VSiC2 in R3m, no. 160 / PBEsol / atomic volume 10.8 A^3/atom
intermetallic Cu5Ir in Amm2, no. 38 / PBEsol / atomic volume 11.9 A^3/atom
tungsten sulfide (WS2) in P-6m2, no. 187 / LDA+SOC / atomic volume 19.2 A^3/atom; vs lab value: WS2 (R3m): volume 17.74 Å³/atom (diffraction)
ZrTiS4 in P2/m / optB88-vdW / atomic volume 21.3 A^3/atom